DFT results

rubidium tantalate (RbTaO3) [Pm-3m]
functional: DFT (r2SCAN)
volume: 13.1 Å³ per atom
measured: RbTaO3 (C2/m): volume 16.53 Å³/atom (diffraction)

sodium bismuth disulfide (NaBiS2) [Pm]
functional: DFT (PBEsol)
volume: 23.4 Å³ per atom

Co4LaCaAs4 [P4/mmm]
functional: HSE12
remark: doubtful
volume: 18.6 Å³ per atom

MgBeZn2Se4 [I-42m]
functional: DFT (r2SCAN)
volume: 22.0 Å³ per atom

Cr2V2C3 [C2/m], +0.5% (001) biaxial strain
functional: DFT (PBEsol)
volume: 9.6 Å³ per atom

Ga2PdIr2MnTi2 [P-4m2]
functional: PET-OMat-S (machine-learned potential)
volume: 14.2 Å³ per atom

AlIn2P2As [Cm]
functional: optB88-vdW
volume: 25.5 Å³ per atom

AuCu5Co4Hf6 [Amm2], at p = 8 GPa
functional: DFT (r2SCAN)
volume: 14.8 Å³ per atom

CoTaSc2 [Imm2], +1% (010) biaxial strain
functional: HSEsol
volume: 17.9 Å³ per atom

BaLaO6I [P312]
functional: DFT (r2SCAN)
volume: 17.8 Å³ per atom

HgSrBaGe [P4/nmm]
functional: SevenNet-l3i5 (machine-learned potential)
volume: 33.3 Å³ per atom

MnPdNi [C2/m]
functional: DFT (PBEsol)
volume: 12.8 Å³ per atom

AuNiPd6 [P4/mmm], spin-paired calculation
functional: DFT (r2SCAN)
volume: 14.8 Å³ per atom

Bi2Rh [C2/m]
functional: rev-vdW-DF2
volume: 26.2 Å³ per atom
measured: Bi2Rh (P21/c): volume 24.14 Å³/atom (diffraction)

epsilon-SnAg3 [Pmmn]
functional: DFT (r2SCAN)
volume: 18.8 Å³ per atom
measured: volume 18.49 Å³/atom (diffraction)

PtCo6Ge4 [P3m1], +1.5% (0001) biaxial strain
functional: PET-OMat-S (machine-learned potential)
volume: 13.4 Å³ per atom

HgKCl3 [Pm-3m]
functional: hybrid DFT (HSE06)
volume: 29.5 Å³ per atom

tantalum diarsenide (TaAs2) [C2/m]
functional: DFT (r2SCAN)
volume: 18.1 Å³ per atom

SnGeSSe [Pmmn]
functional: B1WC
volume: 22.6 Å³ per atom

fcc elemental chromium
functional: DFT (r2SCAN)
volume: 11.5 Å³ per atom
measured: volume 12.46 Å³/atom (diffraction)

SnNaSb [P6_3mc]
functional: DFT (PBEsol)
volume: 30.9 Å³ per atom

BaHgAsF [P4/nmm], at 1.5 GPa
functional: WC
volume: 21.3 Å³ per atom

AgH4WNTe4 [I-4]
functional: HSE06+D3
volume: 21.7 Å³ per atom

Rh6Ta7 [R-3m]
functional: MACE-MPA-0 (machine-learned potential)
volume: 16.2 Å³ per atom

α-Mg2V2O7 [P21/c], -2% uniaxial strain along [010]
functional: r2SCAN+D3(BJ)-ATM
volume: 11.5 Å³ per atom
measured: unstrained Mg2V2O7 (P21/c): volume 11.74 Å³/atom (diffraction)

CaTe2O5 [C2/c]
functional: SevenNet-l3i5+D3(BJ) (machine-learned potential)
volume: 16.3 Å³ per atom
measured: CaTe2O5 (P21/c): volume 16.87 Å³/atom (293 K, diffraction)

AgF2H [R-3m], at p = 8 GPa
functional: DFT (PBEsol)
volume: 10.2 Å³ per atom

Sr4As2O [I4mm]
functional: MACE-MPA-0 (machine-learned potential)
volume: 27.9 Å³ per atom

ScS4 [P4/mcc]
functional: OFR2
volume: 19.6 Å³ per atom

NiCo3Ir [Imm2], -2% (010) biaxial strain
functional: DFT (r2SCAN)
volume: 11.4 Å³ per atom

AuW3 [Pm-3n], -0.8% [111] uniaxial strain
functional: DFT (PBEsol)
volume: 15.8 Å³ per atom

Sn3AlNb2 [Fdd2]
functional: DFT (PBEsol)
volume: 21.4 Å³ per atom